ordered GeS0.5Se0.5 (space group R-3m) | GGA-PBEsol | ρ 5.255 g/cm³ | mean nearest-neighbour distance 2.706 Å | unit-cell parameter a 3.857 Å | cell parameter along the c axis 18.86 Å | mean distance d_avg of the 6 nearest atoms from the Ge site 2.726 Å
Sr2ZrTiO6 (space group P4/mmm) | r2SCAN meta-GGA | ρ 5.190 g/cm³ | mean nearest-neighbour distance 2.151 Å | unit-cell parameter a 5.688 Å | cell parameter along the c axis 4.058 Å | mean distance d_avg of the 6 nearest atoms from the Zr site 2.060 Å
Ni3Zn3GaAs (space group Amm2) | GGA-PBEsol | ρ 8.482 g/cm³ | mean nearest-neighbour distance 2.509 Å | unit-cell parameter a 4.234 Å | length of lattice vector b 5.343 Å | cell parameter along the c axis 8.947 Å | mean distance d_avg of the 12 nearest atoms from the As site 2.623 Å
Ti4S2Se3Te3 (space group P3m1) | r2SCAN+rVV10 | ρ 5.131 g/cm³ | mean nearest-neighbour distance 2.599 Å | unit-cell parameter a 3.536 Å | cell parameter along the c axis 26.17 Å | mean distance d_avg of the 6 nearest atoms from the Ti site 2.622 Å
CoCl3 (space group P3212) | rVV10 (remark: doubtful: the cells may differ in a second way, such as a distortion that only some of them made, so their differences needn't come from the stated change) | ρ 3.311 g/cm³ | cell parameter along the c axis 17.11 Å
Ba2ZrMnO6 (space group P4/mmm) | GGA-PBE | ρ 6.186 g/cm³ | mean nearest-neighbour distance 2.165 Å | unit-cell parameter a 4.142 Å | cell parameter along the c axis 8.085 Å | mean distance d_avg of the 6 nearest atoms from the Zr site 2.098 Å
Zr2N (space group P42/mnm) | GGA-PBEsol | ρ 6.918 g/cm³ | mean nearest-neighbour distance 2.249 Å | unit-cell parameter a 5.367 Å | cell parameter along the c axis 3.274 Å | mean distance d_avg of the 3 nearest atoms from the Zr site 2.251 Å
hcp lanthanum (space group P63/mmc) | GGA-PBEsol | ρ 6.690 g/cm³ | mean nearest-neighbour distance 3.649 Å | unit-cell parameter a 3.649 Å | cell parameter along the c axis 5.980 Å | mean distance d_avg of the 12 nearest atoms from the La site 3.653 Å; vs experimental value: La (hexagonal, P63/mmc): density = 6.19 g/cm³ (298 K)
PbCaZr2O6 (space group P4/mmm) | GGA-PBE | ρ 6.053 g/cm³ | mean nearest-neighbour distance 2.251 Å | unit-cell parameter a 5.887 Å | cell parameter along the c axis 4.161 Å | mean distance d_avg of the 12 nearest atoms from the Pb site 2.965 Å
HfSi3C2Ge2 (space group R3m) | GGA-PBEsol | ρ 6.074 g/cm³ | mean nearest-neighbour distance 2.138 Å | unit-cell parameter a 3.063 Å | cell parameter along the c axis 43.60 Å | d_avg (Hf site to first-shell neighbours) 2.169 Å
HfNb3S8 (space group P2/m) | PBE+D3(BJ) | ρ 5.211 g/cm³ | mean nearest-neighbour distance 2.476 Å
HfZrW2Nb2 (space group Imm2) | GGA-PBEsol | ρ 12.21 g/cm³ | mean nearest-neighbour distance 2.848 Å | unit-cell parameter a 5.372 Å | length of lattice vector b 5.446 Å | cell parameter along the c axis 7.651 Å | mean distance d_avg of the 6 nearest atoms from the Nb site 2.711 Å
Cr4GaInC2 (space group P-6m2) | GGA-PBEsol | ρ 7.540 g/cm³ | mean nearest-neighbour distance 2.145 Å | unit-cell parameter a 2.891 Å | cell parameter along the c axis 12.67 Å | mean distance d_avg of the 12 nearest atoms from the In site 2.860 Å
K2PtCl6-type rubidium hexachlorotitanate | GGA-PBE | ρ 2.692 g/cm³ | mean nearest-neighbour distance 2.642 Å | unit-cell parameter a 10.21 Å | mean distance d_avg of the 6 nearest atoms from the Ti site 2.364 Å; vs experimental value: density = 2.92 g/cm³ (298 K), a = 9.94 Å (K2PtCl6 type (J1_1))
GaIn2PAs2 (space group I-4m2) | GGA-PBE | ρ 5.004 g/cm³ | mean nearest-neighbour distance 2.551 Å | unit-cell parameter a 4.211 Å | cell parameter along the c axis 17.97 Å | mean distance d_avg of the 4 nearest atoms from the In site 2.618 Å
Au5FBr4 (space group I4/mmm) | GGA-PBEsol | ρ 9.895 g/cm³ | mean nearest-neighbour distance 2.514 Å | unit-cell parameter a 9.014 Å | cell parameter along the c axis 5.466 Å | d_avg (Au site to first-shell neighbours) 2.696 Å
NbCo2Mo (space group P4mm) | GGA-PBEsol | ρ 9.593 g/cm³ | mean nearest-neighbour distance 2.490 Å | unit-cell parameter a 3.088 Å | cell parameter along the c axis 5.569 Å | d_avg (Co site to first-shell neighbours) 2.662 Å
Ba3Ga3Si2TaO14 (space group P321) | GGA-PBEsol | ρ 5.541 g/cm³ | mean nearest-neighbour distance 1.857 Å | unit-cell parameter a 8.506 Å | cell parameter along the c axis 5.176 Å | mean distance d_avg of the 6 nearest atoms from the Ta site 1.982 Å; vs experimental value: a = 8.515, c = 5.192 Å (298 K, diffraction)
hafnium silicate (space group F-43m), -1% biaxial strain in the (001) plane | GGA-PBE | ρ 3.223 g/cm³ | mean nearest-neighbour distance 1.681 Å | distance from hafnium to the closest atom in its first coordination shell 1.934 Å | maximum distance from Hf to its first-shell neighbors 1.934 Å | relative change in the (001) interplanar spacing 1.528 %; vs experimental value: unstrained HfSiO4 (tetragonal, I41/amd): density = 7 g/cm³ (298 K)
HgZn5Se3Te3 (space group P3m1) | GGA-PBEsol | ρ 6.087 g/cm³ | mean nearest-neighbour distance 2.522 Å | unit-cell parameter a 4.173 Å | cell parameter along the c axis 20.75 Å | mean distance d_avg of the 4 nearest atoms from the Hg site 2.751 Å
ordered Ga0.25Sc0.75N (space group P-43m) | GGA-PBE | ρ 3.892 g/cm³ | mean nearest-neighbour distance 2.054 Å | unit-cell parameter a 4.809 Å | mean distance d_avg of the 4 nearest atoms from the Sc site 2.102 Å
WS3 (space group Pm-3m) | GGA-PBEsol | ρ 4.663 g/cm³ | mean nearest-neighbour distance 2.319 Å | unit-cell parameter a 4.637 Å | mean distance d_avg of the 2 nearest atoms from the S site 2.319 Å
SnSiSSe3 (space group P3m1) | r2SCAN+D3(BJ) | ρ 4.993 g/cm³ | mean nearest-neighbour distance 2.548 Å | unit-cell parameter a 3.607 Å | cell parameter along the c axis 12.27 Å | mean distance d_avg of the 6 nearest atoms from the Si site 2.506 Å
ordered Ga0.75In0.25N (space group Amm2) | GGA-PBEsol | ρ 6.380 g/cm³ | mean nearest-neighbour distance 1.968 Å | unit-cell parameter a 3.261 Å | length of lattice vector b 6.543 Å | cell parameter along the c axis 9.271 Å | mean distance d_avg of the 4 nearest atoms from the In site 2.103 Å